Simulation summary

[DFT-PBE] Ca2ZnN2 (#139), +0.8% (001) biaxial strain: volume = 16.5 Å³ per atom; vs measured: unstrained Ca2ZnN2 (I4/mmm): volume 16.26 Å³/atom (diffraction)
[PET-OMat-S (machine-learned potential)] NbMoGe4 (#123): volume = 16.0 Å³ per atom
[PET-OMAD-S (machine-learned potential)] Sr4Se3S (#221): volume = 29.0 Å³ per atom
[PET-OMAD-S (machine-learned potential)] AgCuAl (#156): volume = 14.6 Å³ per atom
[DFT-PBE] Ca3GeAs (#221): volume = 33.4 Å³ per atom
[EAM (force field)] TiCuAl (P3m1): volume = 15.7 Å³ per atom
[DFT-PBEsol] RuIrCuAg (P4mm): volume = 13.9 Å³ per atom
[PET-OMat-S+D3(BJ) (machine-learned potential)] zinc-blende CdTe (F-43m), +0.5% biaxial strain in the (001) plane: volume = 34.8 Å³ per atom; vs measured: unstrained CdTe (F-43m): volume 34.01 Å³/atom (diffraction)
[DFT (LDA)] NiAs-type PtSn (P63/mmc), at 4 GPa: volume = 19.1 Å³ per atom; vs measured: PtSn (P63/mmc) at ambient pressure: volume 19.78 Å³/atom (diffraction)
[DFT-PBEsol] NbMo3N4 (#187): volume = 10.0 Å³ per atom
[DFT-PBEsol] MgGeN2 (P3m1): volume = 12.0 Å³ per atom
[DFT-PBEsol] CaMg2 (#191): volume = 28.1 Å³ per atom; vs measured: CaMg2 (P63/mmc): volume 28.74 Å³/atom (293 K, diffraction)
[DFT-PBE] hexagonal Li3P (#194): volume = 14.7 Å³ per atom; vs measured: volume 14.63 Å³/atom (167 K, diffraction)
[PET-OMat-S (machine-learned potential)] InGaN2 (#160): volume = 13.9 Å³ per atom
[DFT-PBEsol] YB6 (#221), +4.5% (001) biaxial strain: volume = 10.5 Å³ per atom
[DFT (r2SCAN)] Ga2CS (#194): volume = 13.1 Å³ per atom